Simulation summary

Formula; Space group; Case; Theory; Remark; Result; experimental value
ScTiMn4; F-43m; -; GGA-PBEsol; -; cell volume per atom 12.8 A^3/atom; -
GdGeO; C2/m; -; HSE; doubtful; conduction-band effective mass 0.64 mₑ; -
Zr3GeO8; P-43m; -; PET-OMat-S+D3(BJ) (machine-learned potential); -; "Voigt–Reuss–Hill shear modulus 93.59 GPa; aggregate Young's modulus Y (VRH) 246.3 GPa; C11 371.2 GPa; C12 149.0 GPa; C44 83.45 GPa; νH 0.316"; -
SrSbNO2; Ima2; -; rev-vdW-DF2; doubtful; direction-averaged hole mass mh (harmonic mean) 1.284 mₑ; -
Mg2Cd2ZnTe5; R3m; -; GGA-PBEsol; -; "cell length a 4.513 Å; c 55.37 Å; crystallographic density Dx 4.981 g/cm³; mean NN distance 2.742 Å; shortest bond length from Mg to its first coordination sphere 2.770 Å; longest Mg bond length in the first coordination shell 2.797 Å"; -
AlPS4; I-4; -3% (001) biaxial strain; GGA-PBEsol; -; cell volume per atom 21.4 A^3/atom; unstrained AlPS4 (P222): volume 23.99 Å³/atom (diffraction)
Y2Ir2Li; Immm; -; GGA-PBEsol; -; "electronic DOS in a window of about ±0.2 eV centered on the Fermi energy 0.424 states/eV per atom; Voigt–Reuss–Hill shear modulus 37.75 GPa; aggregate Young's modulus Y (VRH) 100.4 GPa; intraband plasma frequency ωp (isotropic average) 4.096 eV; product of resistivity and electron mean free path, averaged over directions 17.86 10⁻¹⁶ Ω m²; νH 0.329"; -
TaNb2; P4/mmm; -; r²SCAN; -; cell volume per atom 18.0 A^3/atom; -
NaBaSb; P4/nmm; -; HSE; -; computed E_gap 1.03 eV; -
Pt3Zn; Cmmm; -; r2SCAN-L; -; ΔHf -0.33 eV per atom; -
rock salt AlN; -; -3.6% (001) biaxial strain; GGA-PBEsol; -; cell volume per atom 7.9 A^3/atom; unstrained AlN (P63mc): volume 10.43 Å³/atom (diffraction)
ZnHg3Se4; I-42m; -; r²SCAN; -; cell volume per atom 27.6 A^3/atom; -
PtRhCuAl; P42/mmc; -; GGA-PBEsol; -; "electronic DOS in a window of about ±0.2 eV centered on the Fermi energy 0.497 states/eV per atom; Voigt–Reuss–Hill shear modulus 79.70 GPa; aggregate Young's modulus Y (VRH) 213.2 GPa; C11 367.1 GPa; C12 106.1 GPa; C13 183.8 GPa"; -
TiCo3B; Pm-3m; -; GGA-PBEsol; -; min. optical phonon freq. at Γ (imag. as negative) 136.5 cm^-1; -
TiIr2Au; P4/mmm; -; SCAN+rVV10; -; "electronic DOS in a window of about ±0.2 eV centered on the Fermi energy 0.573 states/eV per atom; average electron speed at the Fermi level 4.174 10⁵ m/s"; -
ScNbRh4; F-43m; -; vdW-DF-cx; -; cell volume per atom 15.6 A^3/atom; -